PBE+U run on CaLaFe₃O₇ (Cmm2) finished: largest spin moment on one atom = 4.160 μB
DFT (PBE) run on gold (Au) (Fm-3m) finished: elastic constant C44 = 26.00 GPa, Poisson's ratio (Hill average) = 0.438, longitudinal speed of sound in a polycrystal = 3.006 km/s, transverse speed of sound in a polycrystal = 1.000 km/s, elastic Debye temperature = 129.3 K [expt.: C44 42 GPa (cubic, single crystal, 296.5 K), Poisson's ratio 0.423 (polycrystal, drawn rod, static lateral contraction), longitudinal speed of sound 3.2 km/s, transverse speed of sound 1.2 km/s (approximate), Debye temperature 165 K (fcc, 0 K, calorimetric)]
SevenNet-l3i5 (machine-learned potential) run on SrRuO3 (I4/mcm) finished: volume = 12.6 Å³ per atom [expt.: SrRuO3 (Pnma): volume 12.08 Å³/atom (diffraction)]
DFT (PBE) run on K₂AuAlI₆ (P4/mmm), at 6 GPa finished: density of states within about 0.2 eV of the Fermi level = 0.090 states/eV per atom
PET-OMat-S (machine-learned potential) run on 4H-silicon carbide, +1% biaxial strain in the (0001) plane (remark: without LO-TO splitting) finished: top optical phonon = 889 cm⁻¹ [expt.: unstrained SiC (3-layer polytype, F-43m): highest zone-centre phonon 795 cm⁻¹ (Raman)]
rev-vdW-DF2 run on SbAlO₃ (P4mm), at 2 GPa finished: hole mass (harmonic mean over directions) = 0.434 m_e
PET-OMAD-S (machine-learned potential) run on beta-copper(I) tetraiodomercurate(II) (I-42m) finished: shear modulus (Hill average) = 8.34 GPa, Young's modulus (Hill average) = 21.70 GPa, elastic constant C11 = 26.77 GPa, elastic constant C12 = 18.24 GPa, elastic constant C13 = 13.51 GPa, elastic constant C33 = 22.29 GPa
r²SCAN+D3(BJ) run on WMoS2Se2 (Pm), -3% biaxial strain in the (001) plane (remark: doubtful) finished: mean electron mass = 0.49 electron masses
DFT (PBE) run on SnGe₄S₂Se₃ (R3m), -1% biaxial strain in the (10-10) plane finished: computed smallest direct gap = 0.331 eV
DFT (PBEsol) run on yttrium orthoaluminate (YAlO₃) (R-3c), +1.5% biaxial strain in the (0001) plane finished: computed smallest direct gap = 4.799 eV
r²SCAN+SOC run on SnPb5Si2 (P3m1) finished: computed band gap = 0.00 eV
DFT (PBE) run on NbRu (R-3m) finished: volume = 16.1 Å³ per atom [expt.: NbRu (P4/mmm): volume 15.21 Å³/atom (diffraction)]
PET-MAD-S 1.6 (machine-learned potential) run on In2BiSbTe4 (C2/m) finished: shear modulus (Hill average) = 15.49 GPa, Young's modulus (Hill average) = 39.85 GPa, Poisson's ratio (Hill average) = 0.287, longitudinal speed of sound in a polycrystal = 2.780 km/s, transverse speed of sound in a polycrystal = 1.520 km/s, elastic Debye temperature = 157.1 K
DFT (LDA) run on PtCuSn₂ (Pnnm), +1.5% biaxial strain in the (001) plane finished: density of states within about 0.2 eV of the Fermi level = 0.385 states/eV per atom
DFT (PBE) run on CoSn₃ (P4₂/mnm) finished: volume = 22.8 Å³ per atom
DFT (r2SCAN) run on Rb₂CaH₄ (I4/mmm), -2% biaxial strain in the (110) plane finished: lowest optical phonon at the zone centre (negative if imaginary) = 57.70 cm⁻¹
DFT (LDA) run on wurtzite SiGe (P63mc), +1% biaxial strain in the (0001) plane finished: energy relative to the unstrained cell = 2.635 meV/atom, mean in-plane stress, positive in tension = 2.020 GPa
MACE-MPA-0 (machine-learned potential) run on Ba2FeTaO6 (P4/mmm), at 12 GPa finished: volume = 13.0 Å³ per atom
DFT (PBE) run on HfZrGe₂O₈ (I-4) finished: computed smallest direct gap = 4.208 eV
PBE+D3(BJ) run on Cs₂Pb₂Cl₃Br₃ (P-4m2), at 4 GPa finished: computed band gap = 1.36 eV [expt.: CsPbBr1.5Cl1.5 (alloy, Pnma) at ambient pressure: band gap 2.6 eV (diffuse reflectance)]
HSE06@PBE run on wurtzite GaP (P63mc) finished: computed band gap = 2.16 eV [expt.: GaP (P63mc): band gap 2.19 eV (nanostructure, film, 10 K, photoluminescence excitation)]
PET-OMAD-S (machine-learned potential) run on WMoSi4 (Cmmm), +1.5% biaxial strain in the (100) plane finished: volume = 13.6 Å³ per atom
PET-MAD-S 1.6 (machine-learned potential) run on WMoN (I4₁md), -2% uniaxial strain along [110] finished: energy relative to the unstrained cell = 4.508 meV/atom, uniaxial stress, positive in tension = -6.192 GPa
DFT (LDA) run on TiReSe₄ (P-6m2) finished: net moment = 0.00 μB per atom